1. BN (#42), under biaxial strain of +0.5% in the (010) plane: vdW-DF-cx calculated E$_{gap}$ 3.1 eV; vs expt.: unstrained BN (hexagonal, P63/mmc): band gap 6.4 eV (approximate)
2. cubic BP: MS2 electron band mass 0.32 m0; vs expt.: electron mass 0.67 m_e (zincblende, 300 K)
3. WSiC2 (P63mc): PET-OMat-S (machine-learned potential) volume 12 Å³/atom
4. rock-salt LiBr (#225): GGA-PBE calculated E$_{gap}$ 4.9 eV; vs expt.: band gap 7.6 eV (NaCl structure)
5. cubic AlP, +2% strain along [001], no Poisson relaxation: GGA-PBEsol average nearest-neighbor distance ⟨d$_{NN}$⟩ 2.385 angstrom, smallest first-neighbour distance of aluminum 2.385 angstrom, maximum first-shell bond length around aluminum 2.385 angstrom
6. InAl$_2$PAs$_2$ (#119): GGA-PBEsol (remark: doubtful) ε(0) 13
7. cubic BaF$_2$ (#225): LAK electron band mass 0.50 m0
8. half-Heusler YPtBi: GGA-PBEsol incompressibility 99 GPa
9. fcc Pt, under biaxial strain of +1.5% in the (001) plane: GGA-PBEsol N(E) within ~0.2 eV of E$_F$ 1.789 states/eV per atom, average electron speed at the Fermi level 4.238 10⁵ m/s, Drude plasma energy ħω_p averaged over directions 8.826 eV, Drude plasma frequency for light polarized in the basal plane 8.810 eV, ω$_p$ ∥ c 8.857 eV, directionally averaged resistivity–mean free path product 3.507 10⁻¹⁶ Ω m²; vs expt.: unstrained Pt (Fm-3m): plasma energy 5.1 eV, plasma energy 5.15 eV (Drude fit by eye to infrared optical constants); unstrained Pt (fcc, Fm-3m): plasma energy 5.15 eV (optical)
10. CaZn$_2$P$_2$ (#164): HSE06@PBE calculated E$_{gap}$ 1.6 eV
11. hexagonal close-packed Re, under biaxial strain of +2.4% in the (0001) plane: PET-MAD-S 1.6 (machine-learned potential) (remark: without LO-TO splitting) highest phonon wavenumber at q = 0 (without LO–TO splitting) 117 1/cm
12. D022 TiAl$_3$, biaxially strained by +1.5% in the (001) plane, cell otherwise fixed: EAM (force field) (remark: doubtful: it relaxed to a cell whose proportions differ from the given one's by over 8%; without LO-TO splitting) highest phonon wavenumber at q = 0 (without LO–TO splitting) 363 1/cm
13. Na3As-type Li$_3$P: GGA-PBEsol (remark: doubtful) c-axis length 7.558 angstrom, average nearest-neighbor distance ⟨d$_{NN}$⟩ 2.476 angstrom; vs expt.: a = 4.26, c = 7.58 Å (Na3As type)
14. vacancy-ordered double perovskite Cs2SnCl6 (Fm-3m), at 6 GPa: GGA-PBEsol length of lattice vector a 9.565 angstrom, calculated density 4.534 g/cc, average nearest-neighbor distance ⟨d$_{NN}$⟩ 2.633 angstrom, smallest first-neighbour distance of chlorine 2.419 angstrom, maximum first-shell bond length around chlorine 2.419 angstrom, volume change -21.00 %; vs expt.: Cs2SnCl6 (Fm-3m) at ambient pressure: a = 10.392 Å (synchrotron powder X-ray diffraction)
15. SiC (#187), biaxially strained by -1.5% in the (0001) plane, cell otherwise fixed: rev-vdW-DF2 lowest ω$_{opt}$(Γ) (< 0 if imaginary) 67.14 1/cm
16. epsilon-Ti$_2$N (#136): r²SCAN ρλ along the c-axis 7.356 10⁻¹⁶ Ω m²
17. Pb$_2$SnSe$_2$Te (#139): SCAN (remark: doubtful: it includes the strain energy of another functional's geometry) E$_f$ -0.5 eV atom⁻¹
18. Na$_2$O (#225), at 5 GPa: PET-OMAD-S (machine-learned potential) directionally averaged lattice thermal conductivity κ$_L$ at 300 K 11.90 W/(m K), mean κ$_{lat}$ of the monoisotopic crystal at T = 300 K 11.90 W/(m K)
19. rock-salt InTe: GGA-PBEsol incompressibility 49 GPa; vs expt.: bulk modulus 69.7 GPa (6-coordinate)
20. fluorite-type LuH2 (Fm-3m), +1.5% biaxial strain in the (001) plane: GGA-PBEsol volume 10 Å³/atom; vs expt.: unstrained LuH2 (Fm-3m): volume 10.62 Å³/atom (diffraction)
21. rock-salt MgO: GGA-PBEsol volume 9 Å³/atom; vs expt.: volume 9.44 Å³/atom (diffraction)
22. In$_2$AlSb$_3$ (#119): PET-OMAD-S (machine-learned potential) (remark: without LO-TO splitting) highest phonon wavenumber at q = 0 (without LO–TO splitting) 306 1/cm
23. MgCd2Te3 (P3m1): GGA-PBE electron band mass 0.10 m0
24. TiMoN (I41md), on the lattice of WMoN: r²SCAN ρλ along the c-axis 15.68 10⁻¹⁶ Ω m²